Calculated properties

GFN1-xTB (tight binding) predicts that tetragonal ordered GaAs0.5P0.5 [P-4m2] (3/3 SL) has a V/N of 23.2 Å³/atom.
SevenNet-l3i5 (machine-learned potential) predicts that monoclinic YLu3Co4 [Cm] (remark: doubtful: it relaxed to a cell whose proportions differ from the given one's by over 8%) has a V/N of 18.7 Å³/atom.
When LiAlO2 (P41212) is measured, the volume is 10.52 Å³/atom (diffraction). HSE06 predicts that rhombohedral LiAlO2 [R-3m] has a V/N of 9.7 Å³/atom.
r2SCAN gives orthorhombic ordered YSc0.5In0.5N2 [Cmmm] (at 4 GPa) a V/N of 13.1 Å³/atom.
HSE06 predicts that Hf2N [Pnnm] has a V/N of 15.4 Å³/atom.
PET-OMat-S+D3(BJ) (machine-learned potential) predicts that rhombohedral Sc2YAl2N5 [R3m] (biaxially strained by +3% in the (0001) plane) has a V/N of 11.1 Å³/atom.
MACE-MPA-0 (machine-learned potential) gives monoclinic TaPt5 [C2/m] (biaxially strained by +3% in the (001) plane) a V/N of 16.3 Å³/atom.
EAM (force field) predicts that monoclinic CoNi2Fe3 [C2/m] has a V/N of 11.4 Å³/atom.